fluorite europium(II) fluoride by HSE06 (remark: in its own antiferromagnetic order) -> magnetic moment 0.00 μB/atom
marcasite-type iron diselenide by r2SCAN+rVV10 -> magnetic moment 0.00 μB/atom
green phase BaDy2CuO5 by r2SCAN+rVV10 (remark: in its own antiferromagnetic order; 4f moments left out) -> magnetic moment 0.00 μB/atom
hexagonal lutetium manganite (LuMnO3) (P63cm) by r2SCAN+D3 -> magnetic moment 0.27 μB/atom
ε-cobalt monosilicide by optB86b-vdW -> magnetic moment 0.00 μB/atom
cubic iron aluminate (FeAl2O4) (Fd-3m) by r2SCAN+D4 (remark: in its own antiferromagnetic order) -> magnetic moment 0.00 μB/atom
trigonal iron(II) bromide (FeBr2) (P-3m1) by r2SCAN -> magnetic moment 1.33 μB/atom [experiment: saturation moment per atom 1.416 μB (in a saturating field, 4.2 K, magnetization above the metamagnetic transition at 3.15 T)]
Ca3Cr2Si3O12 (Ia-3d) by B3LYP (remark: in its own antiferromagnetic order) -> magnetic moment 0.00 μB/atom
orthorhombic tungsten ditelluride by OFR2 -> magnetic moment 0.00 μB/atom
tetragonal ruthenium dioxide (RuO2) (P42/mnm) by r2SCAN0 (remark: in its own antiferromagnetic order) -> magnetic moment 0.00 μB/atom
chromium germanium carbide MAX phase (P63/mmc) by r2SCAN+rVV10 -> magnetic moment 0.12 μB/atom
CeB6 (Pm-3m) by PBE+D3 (remark: in its own antiferromagnetic order) -> magnetic moment 0.00 μB/atom
FeSi2 (Cmce) by revTPSS -> magnetic moment 0.00 μB/atom
cubic Co2FeSi (Fm-3m) by optB86b-vdW -> magnetic moment 1.35 μB/atom [experiment: saturation moment per atom 1.49 μB (bulk)]
HoFeO3 (Pnma) by r2SCAN+rVV10 (remark: in its own antiferromagnetic order; 4f moments left out) -> magnetic moment 0.00 μB/atom [experiment: saturation moment per atom 0.0082 μB (orthoferrite, in a saturating field, weak ferromagnetic moment of canted antiferromagnet)]
orthorhombic LaNi12B6 (Cmc21) by PBEsol -> magnetic moment 0.00 μB/atom
monoclinic Tl2CeP2S7 (P21/c) by PBE0 -> magnetic moment 0.08 μB/atom
awaruite (FeNi3) by HSE06+D3 -> magnetic moment 1.51 μB/atom [experiment: saturation moment per atom 1.22 μB (single crystal, 300 K, atomically ordered, volume magnetization)]
A15 V3Ge by r2SCAN+D4 -> magnetic moment 0.12 μB/atom
B2 GdRh by r2SCAN -> magnetic moment 3.48 μB/atom [experiment: GdRh (phase not stated): saturation moment per atom 3.3 μB (4.2 K)]
hcp terbium (P63/mmc) by HSEsol (remark: 4f moments left out) -> magnetic moment 0.63 μB/atom [experiment: saturation moment per atom 9.3 μB (hcp)]
orthorhombic potassium ferrite (KFeO2) (Pbca) by revPBE+D3 (remark: in its own antiferromagnetic order) -> magnetic moment 0.00 μB/atom
cubic Laves phase LaRh2 by PBE -> magnetic moment 0.00 μB/atom
orthorhombic CsGdHgSe3 (Cmcm) by LAK (remark: in its own antiferromagnetic order) -> magnetic moment 0.00 μB/atom